First-principles data

Sn₃NbS₈ (space group R-3m) by DFT-PBE => volume 24.2 Å³ per atom
CdZn₃Mg₂O₆ (space group Cm), +1.5% [010] uniaxial strain by DFT-PBEsol => volume 12.6 Å³ per atom
Co4Cu3Al7 (space group P3m1), +1.6% uniaxial strain along [11-20] by EAM (force field) (remark: doubtful: it relaxed to a cell whose proportions differ from the given one's by over 8%) => volume 14.0 Å³ per atom
HfSi₂O₆ (space group C222) by PET-OMAD-S (machine-learned potential) => volume 16.9 Å³ per atom
Co₃Rh (space group P-6m2) by DFT-PBEsol => volume 11.4 Å³ per atom
tetragonal TiBaO₃ (space group P4mm) by DFT-PBEsol (remark: doubtful) => volume 12.8 Å³ per atom [experiment: volume = 12.86 Å³/atom (diffraction)]
SnBaO₃ (space group Imma), relaxed from Pnma by DFT-PBEsol => volume 14.0 Å³ per atom [experiment: SnBaO3 (Pm-3m): volume = 13.87 Å³/atom (diffraction)]
ordered Sc₀.₂₅Al₀.₂₅In₀.₅N (space group P2/m), -2% (001) biaxial strain by DFT-PBE => volume 11.2 Å³ per atom
beta-Mg₂Si by DFT-r2SCAN => volume 21.1 Å³ per atom [experiment: volume = 21.34 Å³/atom (diffraction)]
Ti2CN (space group P4/mmm) by PET-OMat-S (machine-learned potential) => volume 9.9 Å³ per atom
ordered Si₀.₅Sn₀.₅ (space group P6₃mc) by DFT-PBE => volume 27.9 Å³ per atom
RbO₃Cl (space group R3m), +1.6% [1-100] uniaxial strain by DFT-PBE => volume 19.5 Å³ per atom [experiment: unstrained RbO3Cl (R3m): volume = 17.51 Å³/atom (diffraction)]
C₂Si (space group P3m1), -2.4% (0001) biaxial strain by DFT-PBE => volume 8.6 Å³ per atom
rock salt YSb by DFT-PBEsol => volume 28.6 Å³ per atom [experiment: volume = 29.28 Å³/atom (diffraction)]
PbCdS₂ (space group P4/mmm), P = 4 GPa by PBEsol+D3(BJ) => volume 20.8 Å³ per atom
ordered PbTe₀.₇₅Se₀.₂₅ (space group Pm-3m), +1% [110] uniaxial strain by GFN1-xTB (tight binding) => volume 29.3 Å³ per atom
LiInO2 (space group R-3m) by MACE-MPA-0 (machine-learned potential) => volume 11.3 Å³ per atom
Fe5Co2 (space group Fmmm), +2.4% biaxial strain in the (001) plane by DFT-PBE => volume 11.8 Å³ per atom
ordered Hg₀.₅Zn₀.₅S (space group P3m1), P = 2 GPa by MACE-MPA-0 (machine-learned potential) => volume 22.7 Å³ per atom
Zn2TeS (space group P-4m2) by DFT-PBE => volume 24.7 Å³ per atom
GaAgTe₂ (space group Ama2) by PET-OMat-S (machine-learned potential) => volume 32.1 Å³ per atom [experiment: GaAgTe2 (I-42d): volume = 29.51 Å³/atom (diffraction)]
Co2PdFe (space group P21/m), -2.25% biaxial strain in the (001) plane by MACE-MPA-0 (machine-learned potential) => volume 12.4 Å³ per atom
CuAlC2O6 (space group R-3), -1.5% biaxial strain in the (0001) plane by DFT-PBEsol => volume 8.9 Å³ per atom
Si6CGe5 (space group P3m1), +1.5% biaxial strain in the (0001) plane by GFN1-xTB (tight binding) => volume 21.4 Å³ per atom
Ni2ZrTiO6 (space group R3) by SevenNet-l3i5 (machine-learned potential) => volume 11.0 Å³ per atom
LiBO2 (space group P21/c), at 2 GPa by PET-OMAD-S (machine-learned potential) => volume 8.7 Å³ per atom [experiment: LiBO2 (P21/c) at ambient pressure: volume = 9.26 Å³/atom (diffraction)]
Nb₂LiO₅ (space group Pmmn) by PBE+D3(BJ) => volume 12.3 Å³ per atom
LiCuO2 (space group C2/m) by r²SCAN+rVV10 => volume 9.1 Å³ per atom
Co₇Fe₃ (space group Amm2), +1% (001) biaxial strain by DFT-PBEsol => volume 10.7 Å³ per atom
NbTiN₂ (space group Pmm2) by DFT-r2SCAN => volume 10.3 Å³ per atom
rock-salt HfN (space group Fm-3m) by DFT (LDA) => volume 11.1 Å³ per atom [experiment: volume = 11.53 Å³/atom (diffraction)]
CuPb₂O₃ (space group Immm) by MACE-MPA-0 (machine-learned potential) => volume 15.6 Å³ per atom